Task: estimate the GGA-PBE result for orthorhombic Ni3SSe2 (space group Cmcm, No. 63).
Answer: heat of formation -0.2 eV atom⁻¹

Task: estimate the HSE06@PBE result for rhombohedral ZrSn3S8 (space group R-3m, No. 166) ((0001) plane strained biaxially by +1.5%, remaining dimensions unchanged).
Answer: calculated minimum direct energy gap 1.543 eV

Q: What does r²SCAN give for rhombohedral RbBiO2 (space group R-3m, No. 166)?
A: The heat of formation is -1.3 eV atom⁻¹.

Q: What does GGA-PBEsol give for NaMgHI2 (space group P2/m)?
A: The heat of formation is -0.9 eV atom⁻¹.

In the lab, CaPb3 (Pm-3m) shows a = 4.901 Å (ordered Cu3Au type).
Task: estimate the GGA-PBEsol result for cubic CaPb3 (space group Pm-3m, No. 221).
Answer: lattice constant a 4.858 Å, ρ 9.585 g/cm3 and ⟨dNN⟩ 3.435 Å

In experiments on Si3N4 (P31c), the volume is 10.49 Å³/atom (diffraction).
Task: estimate the GGA-PBEsol result for alpha-silicon nitride (space group P31c, No. 159).
Answer: volume per atom 11 A^3/atom

Task: estimate the r²SCAN result for VNbO5 (space group Pm) (+1.6% biaxial strain in the (001) plane).
Answer: harmonic mean of the directional hole effective masses 2.042 m_0

Q: What does GGA-PBE give for tetragonal Ba2ZrTiO6 (space group P4/mmm, No. 123) ((001) plane strained biaxially by -4.5%, remaining dimensions unchanged)?
A: The ⟨dNN⟩ is 2.142 Å, the shortest O–X distance (X in the first shell) is 1.967 Å and the maximum first-shell O–neighbour separation r_max is 2.150 Å.

Q: What does PBE0 give for tetragonal ordered InP0.5As0.5 (space group P-4m2, No. 115) ((110)-plane biaxial strain: -0.8%)?
A: The calculated minimum direct energy gap is 1.444 eV.

Task: estimate the GGA-PBEsol result for hexagonal Au6CSi2 (space group P-62m, No. 189) (at 12 gigapascals).
Answer: volumetric strain -9.710 %

Task: estimate the HSE06@PBE result for rhombohedral Li2TaNbO6 (space group R3, No. 146) (+1.6% strain along [11-20], no Poisson relaxation).
Answer: calculated minimum direct energy gap 5.425 eV

Task: estimate the GGA-PBE result for trigonal SrNbAsO6 (space group P312, No. 149).
Answer: heat of formation -2.3 eV atom⁻¹